Calculated properties

When Cu₂MgTe₂ (space group P3̄m1) is calculated with r2SCAN, the volume is 22 Å³/atom. When thorium silicate (space group Ia3̄d) is calculated with r2SCAN, the volume is 13 Å³/atom. In the lab, ThSiO4 (I41/amd) shows a volume of 13.43 Å³/atom (diffraction). We ran r2SCAN+rVV10 on AgAl₃V₂O₁₀ (space group R3̄m) and found that its volume is 11 Å³/atom. We ran r2SCANh on PbGe₅₃ (space group F4̄3m) and found that its net moment is 0.0 μB/atom. When Ba₃In₂Sn₂Cl₂ (space group P6₃/mmc) is calculated with r2SCAN+rVV10, the energy of formation is -1.5 eV/atom. When Ba₃CaBe₄(CN₂)₂N₄ (space group P4/nbm) is calculated with HSE06, the calculated band gap is 3.1 eV. When AgTeO3 (space group R3) is calculated with r2SCAN, the energy of formation is -0.7 eV/atom. When MgTiTeO₆ (space group P312) is calculated with HSE06, the calculated least direct gap is 4.18 eV and the calculated band gap with spin-orbit coupling is 4.12 eV. We ran r2SCAN on YPtAs (space group P6̄m2) and found that its net moment is 0.0 μB/atom. We ran r2SCAN on NiZnSi (space group F4̄3m) and found that its density is 6.15 g/cm³, its energy above competing phases is 130 meV/atom, its cohesive energy is 3.81 eV/atom and its states at Fermi level is 0.40 per eV per atom. When Ac₂Sn₂O₇ (space group Fd3̄m) is calculated with r2SCAN, the shear modulus is 77 GPa and the Young's modulus is 199 GPa. We ran r2SCAN on V₄Mo₃Tc (space group I4/mmm) and found that its mean energy of a set of vacancies is 3.60 eV. When a (010) slab of Al₃O₄(OH) (space group P1̄) is calculated with r2SCAN, the ionization energy is 5.7 eV. When Re₃Ir (space group P6₃/mmc) is calculated with r2SCAN, the density is 21.51 g/cm³, the energy above competing phases is -62 meV/atom, the cohesive energy is 7.55 eV/atom and the states at Fermi level is 0.77 per eV per atom. We ran r2SCAN on Au₅Al₆O₁₂ (space group Amm2) and found that its shear modulus is 77 GPa and its Young's modulus is 202 GPa. We ran HSE06 on Mg₃CdS₄ (space group I4/mmm) and found that its calculated band gap is 1.9 eV. We ran G0W0 with spin-orbit coupling on Na16Hg3Te8 (space group I4/mmm) and found that its calculated band gap is 1.8 eV. When a V_O× center in Fe₁₃Ti₇O₃₀ (space group P1) is calculated with r2SCAN+U, the change of the net moment by a vacancy is -2 μB. We ran r2SCAN on Hf₃CuBe₅ (space group P6̄2m) and found that its shear modulus is 96 GPa and its Young's modulus is 232 GPa. When the (011) surface of SmNb3O9 (space group Pna21) is calculated with r2SCAN, the surface energy is 1.1 J/m2. When W₃TeS₅ (space group C2/m) is calculated with r2SCAN, the energy of formation is -0.8 eV/atom. When YScNb₁₈V₁₈C₃₈ (space group R3̄) is calculated with r2SCAN, the calculated band gap is 0.0 eV. When the (100) Ag₂GeTe₂S surface (space group Cmc2₁) is calculated with r2SCAN+rVV10, the semilocal electron affinity is 4.51 eV and the semilocal ionisation energy is 4.90 eV. We ran r2SCAN+rVV10 on Cs₂HgSiTe₄ (space group P2/c) and found that its volume is 41 Å³/atom. When NiB₃₆N₃₆ (space group P3m1) is calculated with r2SCAN+rVV10, the volume is 9 Å³/atom. We ran r2SCANh on Ca₂₃TiW₇PoO₄₈ (space group P1̄) and found that its calculated band gap is 1.9 eV. When FeW₄(N₂)₂(N₃)₂₂Br (space group P1) is calculated with r2SCAN+rVV10, the largest atomic moment is 3.09 μB, the magnetisation is 0.01 T and the lead of parallel spins over the best other order is -25 meV per magnetic atom. We ran RPBE on the (110) CaNiAs surface (space group I4₁md) and found that its adsorption energy of H by RPBE is -0.44 eV. We ran r2SCAN+rVV10 on Li₅Ag₃Sn₄O₁₂ (space group C2/m) and found that its energy of formation is -1.7 eV/atom. We ran r2SCAN+rVV10 on NaCu₂ScSi₂Se₆ (space group C2) and found that its volume is 24 Å³/atom. When Ba₃Sr₂Sc₄WO₁₃ (space group P4/mmm) is calculated with r2SCAN, the density is 5.78 g/cm³, the cohesive energy is 6.33 eV/atom and the states at Fermi level is 0.049 per eV per atom. We ran r2SCAN on Cs₃KSn₄P₄ (space group P6₃mc) and found that its energy of formation is -0.4 eV/atom.